Calculated properties

O substituting for N (next to 1 Ge and 2 Si) in GeSi5N8 in I-4 (1 in 16) was studied in DFT (PBE), where its computed widest DOS gap near the Fermi level E$_F$ equals 1.894 eV and its computed HOMO-LUMO gap equals 0.000 eV.

Within HSE06@PBE, a neutral oxygen vacancy ($\mathrm{V_{O}}$) in spinel cadmium gallium oxide (supercell of 28 atoms) is found to have a computed widest DOS gap near the Fermi level E$_F$ of 1.383 eV and a computed HOMO-LUMO gap of 1.383 eV. As measured, undoped CdGa2O4 (Fd-3m) has a band gap of 3.5 eV (powder, diffuse reflectance).

Within r2SCAN meta-GGA, perovskite potassium zinc trifluoride in Pm$\bar{3}$m, #221 is found to have a computed widest DOS gap near the Fermi level E$_F$ of 4.637 eV and a computed HOMO-LUMO gap of 4.637 eV.

Within PBE0@PBE, monoclinic ordered Hf$_{0.5}$Zr$_{0.5}$O$_2$ in Pc, #7 is found to have a computed widest DOS gap near the Fermi level E$_F$ of 6.742 eV and a computed HOMO-LUMO gap of 6.742 eV.

Neutral antisite aluminum on the indium sublattice ($\mathrm{Al_{In}}$) in tetragonal ordered In$_{0.5}$Al$_{0.5}$N in I$\bar{4}$2d, #122 (supercell of 32 atoms) was studied in HSE06@PBE, where its computed widest DOS gap near the Fermi level E$_F$ equals 2.640 eV and its computed HOMO-LUMO gap equals 2.640 eV. As measured, In0.5Al0.5N (alloy, wurtzite, P63mc) has an optical gap of 2.56 eV (film, sputtered on sapphire, degenerate n-type 10^20-10^21 cm-3, Burstein-Moss shifted).

Within DFT (PBEsol), a substitutional selenium impurity at the chlorine site ($\mathrm{Se_{Cl}}$) (next to 4 Br, 4 Cl and 3 La) in monoclinic ordered LaCl$_{1.5}$Br$_{1.5}$ in Pm, #6 (16.7% Se doping) is found to have a computed widest DOS gap near the Fermi level E$_F$ of 2.459 eV and a computed HOMO-LUMO gap of 0.287 eV.

Within HSE06@PBE, a neutral F interstitial in alpha-cristobalite SiO2 in P41212 (24-atom cell) is found to have a computed widest DOS gap near the Fermi level E$_F$ of 6.231 eV, a computed HOMO-LUMO gap of 1.252 eV, a net spin magnetisation per cell of 1 μB and a largest local spin magnetic moment μ$_{spin}$ of 0.177 μB. In the lab, undoped SiO2 (amorphous, fused silica) shows a band gap of 9.0 eV (298 K).

Within rVV10, trigonal Ge2 Sb1 Sc1 Te5 in P3m1, #156 is found to have a computed widest DOS gap near the Fermi level E$_F$ of 0.423 eV and a computed HOMO-LUMO gap of 0.423 eV.

orthorhombic ordered Sn$_{0.5}$Si$_{0.5}$O$_2$ in Cmmm, #65 was studied in rSCAN, where its computed widest DOS gap near the Fermi level E$_F$ equals 2.471 eV and its computed HOMO-LUMO gap equals 2.471 eV.

Sc3Y2N5 in I4/mmm was studied in r2SCAN+D3(BJ), where its computed widest DOS gap near the Fermi level E$_F$ equals 0.419 eV and its computed HOMO-LUMO gap equals 0.419 eV.

Within DFT (PBE), a neutral thallium interstitial ($\mathrm{Tl_{i}}$) in orthorhombic Rb1 Te1 Tl1 in Pnma, #62 (supercell of 24 atoms) is found to have a computed widest DOS gap near the Fermi level E$_F$ of 0.905 eV and a computed HOMO-LUMO gap of 0.000 eV.

orthorhombic Cd1 S2 Se2 Zn3 in Cmm2, #35 was studied in RPBE, where its computed widest DOS gap near the Fermi level E$_F$ equals 1.721 eV and its computed HOMO-LUMO gap equals 1.721 eV.

orthorhombic lanthanum orthotantalate was studied in PBE0@PBE, where its computed widest DOS gap near the Fermi level E$_F$ equals 5.953 eV and its computed HOMO-LUMO gap equals 5.953 eV.

Within DFT-LDA, Hg substituting for In in Sc3InN4 in Cmmm (1 in 4) is found to have a computed widest DOS gap near the Fermi level E$_F$ of 0.380 eV and a computed HOMO-LUMO gap of 0.000 eV.

A substitutional germanium impurity at the gallium site ($\mathrm{Ge_{Ga}}$) in rhombohedral ordered Al$_{0.5}$Ga$_{0.5}$N in R$\bar{3}$m, #166 (12.5% Ge doping) was studied in DFT (PBEsol), where its computed widest DOS gap near the Fermi level E$_F$ equals 1.181 eV and its computed HOMO-LUMO gap equals 0.000 eV.

sulvanite copper tantalum sulfide was studied in DFT (PBE), where its computed widest DOS gap near the Fermi level E$_F$ equals 1.906 eV and its computed HOMO-LUMO gap equals 1.906 eV. In the lab, it shows a band gap of 2.75 eV (powder, optical measurement).

A neutral sulfur vacancy ($\mathrm{V_{S}}$) (site 6 of 8) in monoclinic ordered Mg$_{0.375}$Zn$_{0.625}$S in Pm, #6 (supercell of 32 atoms) was studied in r2SCAN meta-GGA, where its computed widest DOS gap near the Fermi level E$_F$ equals 1.959 eV and its computed HOMO-LUMO gap equals 1.959 eV.

Within r2SCAN meta-GGA, Cl substituting for S in Zn2SSe in P-4m2 (1 in 8) is found to have a computed widest DOS gap near the Fermi level E$_F$ of 2.051 eV and a computed HOMO-LUMO gap of 0.000 eV.

In3GaN4 in P3m1 was studied in HSE06+D3(BJ), where its computed widest DOS gap near the Fermi level E$_F$ equals 1.030 eV and its computed HOMO-LUMO gap equals 1.030 eV.

Within DFT (PBE), MoCr2Si6 in C222 is found to have a computed widest DOS gap near the Fermi level E$_F$ of 0.227 eV and a computed HOMO-LUMO gap of 0.227 eV.

Within DFT (PBE), tetragonal Cu1 Hf1 N2 Rb1 in P$\bar{4}$m2, #115 is found to have a computed widest DOS gap near the Fermi level E$_F$ of 0.227 eV and a computed HOMO-LUMO gap of 0.227 eV.

A neutral aluminum vacancy ($\mathrm{V_{Al}}$) in monoclinic Al1 As2 In3 P2 in Pm, #6 (supercell of 32 atoms) was studied in DFT (PBEsol) (remark: doubtful: the moment doesn't fit the electron count, so bands are partly filled on this k-mesh), where its computed widest DOS gap near the Fermi level E$_F$ equals 0.457 eV and its computed HOMO-LUMO gap equals 0.000 eV.

Within DFT (PBEsol), a neutral chlorine vacancy ($\mathrm{V_{Cl}}$) in common salt (NaCl) (supercell of 32 atoms) is found to have a computed widest DOS gap near the Fermi level E$_F$ of 3.901 eV and a computed HOMO-LUMO gap of 0.336 eV. Experimentally, undoped NaCl (rock-salt, Fm-3m) has a band gap of 8.5 eV (approximate).

A substitutional niobium impurity at the zirconium site ($\mathrm{Nb_{Zr}}$) in orthorhombic Hf1 O6 S2 Sn1 Zr2 in Fmm2, #42 (1-in-4 replacement) was studied in DFT (PBEsol), where its computed widest DOS gap near the Fermi level E$_F$ equals 1.581 eV and its computed HOMO-LUMO gap equals 0.000 eV.

A neutral phosphorus vacancy ($\mathrm{V_{P}}$) (next to 4 Al) in tetragonal Al2 Ga1 In2 P5 in I$\bar{4}$m2, #119 (supercell of 30 atoms) was studied in DFT (PBEsol) (remark: doubtful), where its computed widest DOS gap near the Fermi level E$_F$ equals 1.031 eV.

Ge3Si3N8 in R3 was studied in DFT (PBE), where its computed widest DOS gap near the Fermi level E$_F$ equals 2.837 eV and its computed HOMO-LUMO gap equals 2.837 eV.

Within HSE06@PBE, alpha-aluminum(III) oxide in R$\bar{3}$c, #167 is found to have a computed widest DOS gap near the Fermi level E$_F$ of 7.614 eV and a computed HOMO-LUMO gap of 7.614 eV. As measured, it has a band gap of 9.0 eV.

A neutral F interstitial in Ca3SnSe4 in Pmmm (32-atom cell) was studied in r2SCAN+D3(BJ), where its computed widest DOS gap near the Fermi level E$_F$ equals 1.254 eV and its computed HOMO-LUMO gap equals 0.000 eV.

Within DFT-LDA, W3MoS4Se4 in P-6m2 is found to have a computed widest DOS gap near the Fermi level E$_F$ of 0.571 eV and a computed HOMO-LUMO gap of 0.571 eV.

Within HSE06@PBE, monoclinic Ge1 O6 Si2 in C2, #5 is found to have a computed widest DOS gap near the Fermi level E$_F$ of 6.474 eV and a computed HOMO-LUMO gap of 6.474 eV.

Within optB88-vdW, a substitutional titanium impurity at the hafnium site ($\mathrm{Ti_{Hf}}$) in 1T-hafnium(IV) sulfide in P$\bar{3}$m1, #164 (1-in-9 replacement) is found to have a computed widest DOS gap near the Fermi level E$_F$ of 0.766 eV and a computed HOMO-LUMO gap of 0.766 eV. Experiment gives undoped HfS2 (P-3m1) a band gap of 1.96 eV.

Within HSE06 hybrid DFT, trigonal ordered CdSe$_{0.5}$Te$_{0.5}$ in P3m1, #156 is found to have a computed widest DOS gap near the Fermi level E$_F$ of 1.301 eV and a computed HOMO-LUMO gap of 1.301 eV.